We ran HSEsol on tetragonal Mg2Si2Y (P4/mmm, tetragonal) ((001)-plane biaxial strain: -1.6%) (remark: without LO-TO splitting) and found that its highest zone-center phonon is 498 cm⁻¹.
We ran r2SCAN on NaICl2 (P63/mmc) (remark: without LO-TO splitting) and found that its highest zone-center phonon is 288 cm⁻¹.
We ran PBEsol on GaAl3As3Sb (P3m1) (remark: without LO-TO splitting) and found that its highest zone-center phonon is 370 cm⁻¹.
When Y2GaAl (Fm-3m) is calculated with HSE06 (remark: without LO-TO splitting), the highest zone-center phonon is 252 cm⁻¹.
We ran r2SCAN on trigonal BiGaInN (P3m1, trigonal) (remark: without LO-TO splitting) and found that its highest zone-center phonon is 593 cm⁻¹.
When orthorhombic Ga2ScY (Amm2, orthorhombic) is calculated with SevenNet-0 (machine-learned potential) (remark: without LO-TO splitting), the highest zone-center phonon is 186 cm⁻¹.
When tetragonal CsNaO4Os (I-4, tetragonal) is calculated with WC (remark: without LO-TO splitting), the highest zone-center phonon is 885 cm⁻¹.
When wolframite-type magnesium wolframate (under biaxial strain of +2% in the (001) plane, other dimensions fixed) is calculated with HSE06 (remark: without LO-TO splitting), the highest zone-center phonon is 919 cm⁻¹. In experiments on unstrained MgWO4 (wolframite, P2/c), the highest zone-centre phonon is 916.8 cm⁻¹ (single crystal, Raman scattering).